compound & symmetry & system & theory & remark & mean atomic volume [A^3/atom] & observed \\
\hline
Ta$_{0.5}$Mo$_{1.5}$B & No. 140 & chemically disordered alloy & r2SCAN & The cell didn't keep the structure that is given, since the atoms of one kind of site moved 0.20 Å together, so its values are those of a distorted form & 12.5 & - \\
Ca$_3$VN$_3$ & No. 63 & - & r2SCAN & - & 15.8 & volume = 16.04 Å³/atom (diffraction) \\
Gd0.125Y0.875AlO3 & Pnma & random alloy & r2SCAN & - & 10.2 & - \\
CaCu3Mn2Ti2O12 & Im-3 & random alloy & r2SCAN+U & - & 9.7 & - \\
Ge$_{0.378}$Pb$_{0.622}$Se & No. 225 & chemically disordered alloy & r2SCAN+rVV10 & The cell didn't keep the structure that is given, since the atoms of one kind of site moved 0.12 Å together, so its values are those of a distorted form & 27.2 & - \\
Al$_{0.889}$Ga$_{0.111}$Sb & No. 216 & chemically disordered alloy & r2SCAN+rVV10 & - & 29.1 & - \\
Rb$_6$PtSn & No. 38 & - & r2SCAN & - & 67.1 & - \\
LaV0.125Y0.875O3 & Pnma & random alloy & r2SCAN+U & - & 14.9 & - \\
aluminum(III) oxide (Al$_2$O$_3$) & No. 33 & - & r2SCAN & - & 9.0 & volume = 9.03 Å³/atom (diffraction) \\
Zr$_2$Al$_4$C$_5$ & No. 166 & - & r2SCAN & - & 12.0 & Zr2Al4C5 (R3m): volume = 11.86 Å³/atom (diffraction) \\
Cd0.875Zn0.125GeAs2 & I-42d & random alloy & r2SCAN+rVV10 & - & 24.6 & - \\
Na$_3$Cd$_2$AsO$_6$ & No. 12 & - & r2SCAN & - & 11.9 & - \\
Nb$_3$SiGa & No. 127 & chemically disordered alloy & r2SCAN & - & 16.3 & - \\
Cu$_2$ZnSi$_{0.125}$Sn$_{0.875}$S$_4$ & No. 31 & chemically disordered alloy & r2SCAN & - & 19.6 & - \\
Pb0.255Sr0.745S & Fm-3m & random alloy & r2SCAN+rVV10 & - & 27.0 & - \\
Ti0.5In1.5O3 & C2/c & random alloy & r2SCAN+U & - & 12.3 & - \\
Ge0.5Y0.5Te & Fm-3m & random alloy & r2SCAN+rVV10 & The cell didn't keep the structure that is given, since its atoms moved up to 1.8 Å from their sites, so its values are those of a distorted form & 29.8 & - \\
SrAl$_3$In & No. 139 & chemically disordered alloy & r2SCAN & - & 23.8 & - \\
Cu2ZnSn0.875Ge0.125S4 & I-4 & random alloy & r2SCAN & - & 19.7 & - \\
trirutile cobalt(II) antimonate & - & - & r2SCAN+U & - & 11.3 & volume = 11.14 Å³/atom (diffraction) \\
NaMn$_3$Br$_8$ & No. 12 & - & r2SCAN+U+rVV10 & - & 27.0 & - \\
KSrF3 & Pmmn & - & r2SCAN & - & 18.0 & - \\
YAl$_7$N$_8$ & No. 8 & - & r2SCAN & - & 11.3 & - \\
Gd$_{1.5}$In$_{0.5}$O$_3$ & No. 206 & chemically disordered alloy & r2SCAN & - & 15.1 & - \\